Calculated properties

[DFT (r2SCAN)] monoclinic AlGa2InAs4 (No. 6): me* = 0.07 mₑ
[HSE06@PBE] orthorhombic AlB2N3 (No. 42): theoretical band gap Eg = 4.13 eV
[PET-MAD-S 1.6 (machine-learned potential)] CdZnSnO4 (Imma), +1.6% biaxial strain in the (010) plane: strain energy per atom = 4.566 meV atom⁻¹, average in-plane stress (tensile positive) = 3.517 GPa
[WC] tetragonal Ru2TaTi (No. 123), lattice parameters set to TiWRu2 values: theoretical band gap Eg = 0.00 eV
[DFT (r2SCAN)] GaSe (gallium monoselenide), atomically thin sheet, isotropic in-plane strain of +1%: lowest optical phonon frequency at Γ (imaginary shown as negative) = 58.32 cm^-1
[DFT-PBEsol] Nb2O5 (Pmmn): atomic volume = 13.9 Å³/atom; vs lab value: Nb2O5 (C2/c): volume 11.91 Å³/atom (diffraction)
[DFT (LDA)] monoclinic MoHf4W3Si8 (No. 6): average DOS within approximately ±0.4 eV of the Fermi level = 0.568 states/eV per atom
[DFT (r2SCAN)] hexagonal H4NF (No. 186): atomic volume = 10.0 Å³/atom; vs lab value: volume 10.17 Å³/atom (diffraction)
[DFT-PBEsol] hexagonal GaIn2LuO6 (No. 187) (remark: doubtful): hole eff. mass (directional harmonic avg.) = 1.938 mₑ
[DFT (r2SCAN)] Na2H8AsPO10 (Pm), at 3 GPa (remark: doubtful): hole eff. mass (directional harmonic avg.) = 7.774 mₑ
[LAK] rhombohedral Ni3CdCs4F12 (No. 166), +3.6% (0001) biaxial strain: maximum spin magnetic moment on a single atom = 1.768 Bohr magnetons
[PBE+D4] rhombohedral BiSbTe3 (No. 160): atomic volume = 33.0 Å³/atom